Computed values

2H-cuprous ferrite [P63/mmc] / DFT-r2SCAN / volume 11.3 Å³ per atom [experiment: volume = 11.42 Å³/atom (diffraction)]
Al2GaCuNi2 [P-3m1] / DFT-r2SCAN / shear modulus 70 GPa / Young's modulus 183 GPa
Nb5Sc2C5 [P-1] / DFT-r2SCAN / volume 13.3 Å³ per atom
Sn2Os8Nb3Sc3 (211) [Pm-3m] / r2SCAN+rVV10 / surface energy 2.97 J/m²
W2MgCaO8 [C2/m] / DFT-HSE06 / energy of formation -2.50 eV per atom
AlMg2CuTe4 [I-42m], interstitial hydrogen atom / r2SCAN+rVV10, against HSE06's band edges / defect's donor level, below the conduction-band bottom 1.56 eV / defect's acceptor level, above the valence-band top 0.98 eV / defect's deepest level, from the nearer band edge 0.98 eV / formation energy of interstitial H⁺ at the valence-band top 0.85 eV
Sc5B4N2H2 [R-3m] / DFT-r2SCAN / mean surface energy of the equilibrium shape 1.11 J/m² / share of the equilibrium shape on its main form of face 59 % / flatness of the equilibrium shape 3.48 / elongation of the equilibrium shape 1 / sphericity of the equilibrium shape 0.70 / formation energy of a 5 nm particle -1.119 eV per atom
Pt3Co [R-3m] / DFT-r2SCAN / shear modulus 89 GPa / Young's modulus 238 GPa
Al4Si [I4/m] / DFT-r2SCAN / volume 15.4 Å³ per atom
NbTa3La2Cs2O14 [Cm] / DFT-r2SCAN / net moment 0.00 μB per atom
Cd11GdO7NS4 [P1] / DFT-r2SCAN / volume 19.0 Å³ per atom
HgMg3B6O13 [Cm] / DFT-r2SCAN / shear modulus 81 GPa / Young's modulus 212 GPa